First-principles data

We ran DFT (PBEsol) on GeTi3C3Sn [Pmmm, #47] and found that its DOS within ~0.2 eV of EF is 0.271 states/eV per atom. We ran PBE+D3(BJ) on SnBi2S6 [R3] (+2% biaxial strain in the (0001) plane, other dimensions held) and found that its DOS within ~0.2 eV of EF is 0.500 states/eV per atom, its elastic strain energy is 4.173 meV atom⁻¹ and its mean in-plane stress (negative in compression) is 1.269 GPa. We ran DFT (PBEsol) on MnFeCo3Ni3 [R-3m, #166] (under biaxial strain of +1.6% in the (0001) plane, other dimensions fixed) and found that its DOS within ~0.2 eV of EF is 1.178 states/eV per atom, its spin polarization around the Fermi energy is -22.96 %, its largest single-site spin moment (m_max) is 2.794 μB and its mean in-plane stress (negative in compression) is 7.477 GPa. We ran WC on ordered Ti0.5Hf0.5SeTe [Pm, #6] (remark: doubtful) and found that its DOS within ~0.2 eV of EF is 0.319 states/eV per atom. We ran DFT (PBEsol) on ordered Mo0.5W0.5Ge [P21, #4] and found that its DOS within ~0.2 eV of EF is 0.665 states/eV per atom. When HfGa [P-6m2] (on the lattice of HfZr) is calculated with DFT (PBEsol), the DOS within ~0.2 eV of EF is 1.117 states/eV per atom and the avg. Fermi velocity vF is 3.745 10⁵ m/s. We ran LAK on CaZnGeSb2 [P-6m2, #187] and found that its DOS within ~0.2 eV of EF is 0.300 states/eV per atom. When hcp Ni [P63/mmc, #194] is calculated with DFT-LDA, the DOS within ~0.2 eV of EF is 1.953 states/eV per atom, the spin polarization around the Fermi energy is -81.96 % and the largest single-site spin moment (m_max) is 0.592 μB. As measured, Ni (Fm-3m) has an ordered moment of 0.62 μB (for Ni, neutron scattering). When Ac2ZnSn [Fm-3m, #225] (+0.5% biaxial strain parallel to (001)) is calculated with rSCAN, the DOS within ~0.2 eV of EF is 0.797 states/eV per atom and the avg. Fermi velocity vF is 3.976 10⁵ m/s. We ran DFT (PBE) on Li2AgHF2 [P-3m1, #164] (remark: doubtful) and found that its DOS within ~0.2 eV of EF is 0.056 states/eV per atom. We ran rev-vdW-DF2 on MnFeSe2 [P-4m2, #115] and found that its DOS within ~0.2 eV of EF is 0.859 states/eV per atom, its avg. Fermi velocity vF is 2.406 10⁵ m/s, its spin polarization around the Fermi energy is 7.00 % and its largest single-site spin moment (m_max) is 1.682 μB. When BeFeNi2 [P4/mmm, #123] is calculated with LAK, the DOS within ~0.2 eV of EF is 0.399 states/eV per atom, the avg. Fermi velocity vF is 5.815 10⁵ m/s, the spin polarization around the Fermi energy is -30.94 % and the largest single-site spin moment (m_max) is 3.076 μB.